Task: estimate the PBE0@PBE result for monoclinic HfMoO5 in Pm.
Answer: computed band-gap energy 2.90 eV

In experiments on unstrained SrTe (Fm-3m), the smallest direct gap is 3.6 eV (optical spectroscopy).
Q: What does rSCAN give for rock-salt SrTe in Fm-3m (ε = +2.4% along [001], all other strain components zero)?
A: The computed band-gap energy is 2.19 eV.